First-principles data

Q: What does r2SCAN+rVV10 give for UO3 (space group P63/mmc)?
A: The volume per atom is 15.4 A^3/atom.
In experiments on UO3 (Pm-3m), the volume is 17.82 Å³/atom (diffraction).